Rh2CuGe (space group Fm-3m) by DFT (r2SCAN) => heat of formation -0.39 eV per atom
Ca3PN3 (space group P4/mmm) by DFT-PBEsol => bulk modulus B0 83 GPa
Ga2Al3Sb3As2 (space group Imm2) by PET-OMat-S (machine-learned potential) => Debye temperature from elastic constants 294.1 K
Cs2HgFBr3 (space group Immm) by DFT-PBEsol => heat of formation -1.56 eV per atom
RbInW2O8 (space group P-3m1) by hybrid DFT (HSE06) => calculated lowest direct bandgap 6.361 eV
pyrochlore Lu2V2O7, uniaxially strained by -2.4% along [110] by DFT-PBEsol => magnetization M 0.18 μB per atom; vs measured: Lu2V2O7 (Fd-3m): net moment = 0.176 μB/atom (at 5 K, by magnetisation measurements, on a polycrystal)
KTlSSe (space group I212121) by HISS+SOC => calculated lowest direct bandgap 1.862 eV
Hf2NbGa (space group P4/mmm) by DFT (r2SCAN) => density of states N(E) averaged over approximately EF ± 0.2 eV 0.932 states/eV per atom, average Fermi velocity 3.876 10⁵ m/s, free-carrier plasma energy averaged over all directions 4.802 eV, ωp (basal plane) 5.413 eV, mean ρ0 × λ over crystal directions 9.410 10⁻¹⁶ Ω m², product of resistivity and electron mean free path in the ab plane 7.559 10⁻¹⁶ Ω m²
rhombohedral BN, uniaxially strained by +2% along [11-20] by rev-vdW-DF2 => ΔE vs. the undeformed cell 8.909 meV/atom, stress along the uniaxial loading direction (positive for tension) 15.97 GPa
CsAu (space group Fm-3m) by LC-ωPBE (remark: without LO-TO splitting) => highest Γ-point phonon frequency 48 cm^-1
Ir2AgZn4 (space group Cmmm) by WC => density of states N(E) averaged over approximately EF ± 0.2 eV 0.266 states/eV per atom
Ga3AlPN3 (space group Pm), uniaxially strained by +1.6% along [100] by SevenNet-0 (machine-learned potential) (remark: without LO-TO splitting) => highest Γ-point phonon frequency 507 cm^-1
Cd2GeSiAs4 (space group I-4) by DFT-PBEsol => elastic stiffness constant C44 41.45 GPa, maximum zone-centre phonon frequency ω_max of the modelled cell 371.0 cm^-1, VRH Poisson's ratio 0.293, polycrystalline longitudinal sound velocity 4.424 km/s, speed of sound (shear waves, polycrystal) 2.392 km/s, Debye temperature from elastic constants 274.4 K
RuPSe (space group P21/c), (001) in-plane biaxial strain of +2.25% by DFT-PBEsol => minimum optical phonon frequency ω_min at the Γ point (imaginary modes negative) 130.6 cm^-1
MnPd5 (space group Cmmm) by hybrid DFT (HSE06) => volume 15.0 Å³/atom
hexagonal close-packed Ti, applied [11-20]–[1-100] shear of +4.5% by optB88-vdW => minimum optical phonon frequency ω_min at the Γ point (imaginary modes negative) 122.9 cm^-1
Pb4Cd2Se5Te (space group P-3m1), +0.75% biaxial strain in the (0001) plane by hybrid DFT (HSE06) => volume 28.2 Å³/atom
Ti2Co (space group I4/mcm), at the lattice parameters of Zr2Co by hybrid DFT (HSE06) => minimum optical phonon frequency ω_min at the Γ point (imaginary modes negative) -35.03 cm^-1
Ir4Pd2In5Ga (space group I4/mmm) by hybrid DFT (HSE06) => volume 16.4 Å³/atom
Ba2RuInO6 (space group Fm-3m), +1.5% biaxial strain in the (111) plane by SevenNet-0 (machine-learned potential) (remark: not the ground state) => ΔE vs. the undeformed cell 4.601 meV/atom, mean in-plane stress σ∥ (positive = tensile) 3.360 GPa
Ti2GaC (space group R3m) by DFT-PBEsol => volume 13.4 Å³/atom
In2Al2NAs3 (space group Cm) by hybrid DFT (HSE06) => calculated energy gap 0.00 eV
TaNbMn2 (space group P4/mmm), at the lattice parameters of HfNbMn2 by DFT (r2SCAN) => density of states N(E) averaged over approximately EF ± 0.2 eV 0.265 states/eV per atom
HfZrO4 (space group Cmmm) by WC => calculated lowest direct bandgap 3.578 eV